First-principles data

Nb2WB6 (niobium tungsten boride) [R-3m] was studied in HSE, where its formation enthalpy equals -0.56 eV/atom. Within r²SCAN, intermetallic YScCuIn [F-43m] is found to have a formation enthalpy of -0.38 eV/atom. Na2Li2TiO4 (sodium lithium titanium oxide) [C2/m] (on the lattice of Na2Li2HfO4) was studied in r²SCAN, where its mean nearest-neighbor separation equals 2.026 angstrom and its average Ti-site bond length (6 nearest neighbors) equals 2.038 angstrom. Within PET-OMat-S (machine-learned potential), CdPt5P (cadmium platinum phosphide) [P4/mmm] (on the lattice of MgPt5P) (remark: without LO-TO splitting) is found to have a highest Γ-point phonon frequency of 329 1/cm. intermetallic SrCaLi2Sn2 [P-3m1] was studied in GGA-PBEsol, where its lowest optical phonon frequency at Γ (imaginary shown as negative) equals 70.65 1/cm. Within DFT-LDA, alpha-Ti [P63/mmc] (-1% uniaxial strain along [11-20]) is found to have a volume per atom of 16.1 A^3/atom. When unstrained Ti (P63/mmc) is measured, the volume is 17.66 Å³/atom (diffraction). Within GGA-PBEsol, Mg2SnHg3Se3Te3 [Cm] is found to have a compression modulus of 33 GPa. TiPt2S3Se3 [Cm] was studied in HSE06+D3(BJ), where its computed smallest direct gap equals 0.891 eV and its hole conductivity effective mass (directional harmonic mean) equals 0.646 m₀. Within optPBE-vdW, PtNiGe2Si2 [R-3m] is found to have an average DOS within approximately ±0.2 eV of the Fermi level of 0.337 states/eV per atom. Within r²SCAN+SOC, MgAg2SiSe4 [I-42m] (-3% uniaxial strain along [001]) is found to have a strain energy Es of 2.214 meV/atom and a uniaxial stress (tension positive) of -0.904 GPa. N [P63/mmc] was studied in BEEF-vdW, where its computed VBM–CBM gap equals 6.92 eV. In experiments on N2 (Pa-3), the optical gap is 8.5 eV (film, 6 K, VUV absorption). Within GGA-PBEsol, cadmium tin diarsenide [P-4m2] is found to have a volume per atom of 28.0 A^3/atom. Mo2SSeTe2 [R3m] was studied in TASK, where its computed smallest direct gap equals 1.032 eV. Within GGA-PBEsol, Sc2NiZnSi2 (scandium nickel zinc silicide) [Pmm2] (remark: doubtful: it relaxed to a cell whose proportions differ from the given one's by over 8%) is found to have a volume per atom of 15.3 A^3/atom. Within GGA-PBEsol, ordered Al0.5In0.5O [I4mm] is found to have an elastic stiffness constant C33 of 178.6 GPa, an elastic stiffness constant C44 of 31.74 GPa and a VRH Poisson's ratio of 0.347. Y3Ni2CuAl3 [P-62m] was studied in GGA-PBEsol, where its average DOS within approximately ±0.2 eV of the Fermi level equals 0.676 states/eV per atom, its Voigt–Reuss–Hill shear modulus equals 45.38 GPa, its modulus of elasticity (Hill average) equals 117.9 GPa, its elastic stiffness constant C11 equals 145.3 GPa, its elastic stiffness constant C12 equals 62.71 GPa and its elastic stiffness constant C13 equals 82.70 GPa.